Simulation summary

| formula | space group | system | method | result | experimental value |
|---|---|---|---|---|---|
| In3SbS4 | P21/m | - | DFT (r2SCAN) | calculated smallest direct gap 1.76 eV | - |
| TiAlScO₅ | P1̄, #2 | - | DFT (r2SCAN) | average volume per atom 11 A^3/atom | - |
| Rb2Ba2OTe2 | I4/mmm | - | DFT (r2SCAN) | bulk modulus K 25 GPa | - |
| InNi₃Co₂ | P3̄m1, #164 | - | DFT (r2SCAN) | formation energy from the elements 0.0 eV per atom | - |
| CrMo₂B₆ | R3̄m, #166 | - | DFT (r2SCAN) | average volume per atom 9 A^3/atom | - |
| Co₆Mn₄CrVB₆ | Pmm2, #25 | - | DFT (r2SCAN) | rigidity modulus 163 GPa; Young's modulus 399 GPa | - |
| trigonal trimagnesium diarsenide | - | - | r2SCAN+rVV10 | average volume per atom 21 A^3/atom | Mg3As2 (Pn-3m): volume 22.70 Å³/atom (diffraction) |
| Ge₅C₂F₂ | P1̄, #2 | - | r2SCAN+rVV10 | formation energy from the elements -0.7 eV per atom | - |
| potassium chlorate(V) | P4̄m2, #115 | - | DFT (r2SCAN) | average volume per atom 18 A^3/atom | KClO3 (P21/m): volume 17.05 Å³/atom (diffraction) |
| AlMgPO | Cmc2₁, #36 | - | r2SCAN+rVV10 | magnetization M 0.0 μB per atom | - |
| W₂SnSe₆ | R3̄m, #166 | - | r2SCAN+rVV10 | formation energy from the elements -0.4 eV per atom | - |
| CuBiP₂Se₆ | R3̄, #148 | - | hybrid DFT (HSE06) | calculated smallest direct gap 2.01 eV | CuBiP2Se6 (P-31c): band gap 1.2 eV (powder, 295 K, diffuse reflectance) |
| β-trigermanium tetranitride | - | - | DFT (r2SCAN) | formation energy from the elements -0.2 eV per atom | Ge3N4 (phase not stated): formation enthalpy -61.9 kJ/mol (298 K) |
| LuCuO3 | R3c | - | r2SCAN+U | magnetization M 0.0 μB per atom | - |
| RhCo₂(012) surface | Pnma, #62 | - | DFT (PBEsol) | specific surface energy 2.8 J/m² | - |
| Cr₂AsP | Pmmn, #59 | double counting: fixed, kelvin: 600 | PBEsol+DMFT at 600 K with a fixed double counting, paramagnetic | DMFT spectral gap in the paramagnetic state 0.0 eV; largest persistent on-site moment along one axis in the paramagnetic DMFT solution 2.43 μB; maximum instantaneous local moment along a single axis (DMFT) 2.96 μB | - |